Crystal & Symmetry & Case & Theory & Remark & Volume [Å^3/atom] & lab value \\
\hline
rhombohedral BaTiO3 & R3m & -1.2% biaxial strain in the (0001) plane & rigid-ion Morse (force field) & doubtful & 13 & unstrained BaTiO3 (R3m): volume 12.84 Å³/atom (diffraction) \\
BaSrZr2O6 & P4/mmm & +3.6% biaxial strain in the (001) plane & PBEsol & - & 15 & - \\